When a neutral lanthanum vacancy in CuLaO3 (P2_1/c, #14) (cell size N_atoms = 40) is calculated with HSE06 (remark: doubtful: the cell isn't fully relaxed), the calculated width of the largest electronic gap close to E_F is 1.520 eV, the calculated energy of the lowest unoccupied state relative to the highest occupied state is 1.520 eV, the total magnetization of the cell is 3 μ_B and the largest atomic spin magnetic moment is 0.804 μ_B.

When BiSbTe3 (Pmn2_1, #31) is calculated with rVV10, the calculated width of the largest electronic gap close to E_F is 0.398 eV and the calculated energy of the lowest unoccupied state relative to the highest occupied state is 0.398 eV.

When ThNa2F6 (P-31m, #162) is calculated with PBEsol, the calculated width of the largest electronic gap close to E_F is 6.846 eV and the calculated energy of the lowest unoccupied state relative to the highest occupied state is 6.846 eV.

We ran DSH on LaVO4 (P21/c) and found that its calculated width of the largest electronic gap close to E_F is 6.815 eV and its calculated energy of the lowest unoccupied state relative to the highest occupied state is 6.815 eV. Measurements on it find a band gap of 3.4 eV (monoclinic monazite, powder, 300 K, diffuse reflectance).

When neutral antisite magnesium on the zinc sublattice (site 5 of 6) in Zn6MgO7 (R3m, #160) (cell size N_atoms = 42) is calculated with HSE06, the calculated width of the largest electronic gap close to E_F is 2.699 eV and the calculated energy of the lowest unoccupied state relative to the highest occupied state is 2.699 eV.

When a neutral antimony vacancy in ZnCaSbH (P3m1, #156) (cell size N_atoms = 36) is calculated with r2SCAN, the calculated width of the largest electronic gap close to E_F is 0.718 eV and the calculated energy of the lowest unoccupied state relative to the highest occupied state is 0.000 eV.

When Re substituting for Cu in delafossite CuAlO2 (R-3m) (1 in 16) is calculated with r2SCAN, the calculated width of the largest electronic gap close to E_F is 0.692 eV and the calculated energy of the lowest unoccupied state relative to the highest occupied state is 0.108 eV.

We ran r²SCAN0 on a neutral oxygen vacancy (site 1 of 2) in ordered Mg0.5Zn0.5O (Pmc2_1, #26) (cell size N_atoms = 32) and found that its calculated width of the largest electronic gap close to E_F is 4.300 eV and its calculated energy of the lowest unoccupied state relative to the highest occupied state is 4.300 eV. As measured, Mg0.5Zn0.5O (alloy, P63mc) has a band gap of 4.5 eV (film).

We ran WC on La2MgGeO6 (R-3, #148) and found that its calculated width of the largest electronic gap close to E_F is 4.253 eV and its calculated energy of the lowest unoccupied state relative to the highest occupied state is 4.253 eV.

We ran sX-LDA on Sn substituting for Se in zinc-blende ZnSe (F-43m) (1 in 16) (remark: doubtful) and found that its calculated width of the largest electronic gap close to E_F is 0.696 eV. In the lab, undoped ZnSe (sphalerite, F-43m) shows a band gap of 2.58 eV (at Γ).

When chromium replacing platinum (site 3 of 3) in PtS (P4_2/m, #84) (site fraction 1/16) is calculated with CAM-B3LYP, the calculated width of the largest electronic gap close to E_F is 4.143 eV, the calculated energy of the lowest unoccupied state relative to the highest occupied state is 4.143 eV, the total magnetization of the cell is 4 μ_B and the largest atomic spin magnetic moment is 3.601 μ_B. As measured, undoped PtS (P42/mmc) has an optical gap of 0.8 eV (300 K, direct).

We ran LDA on MnBi2ZnO6 (R3, #146) and found that its calculated width of the largest electronic gap close to E_F is 0.887 eV and its calculated energy of the lowest unoccupied state relative to the highest occupied state is 0.887 eV.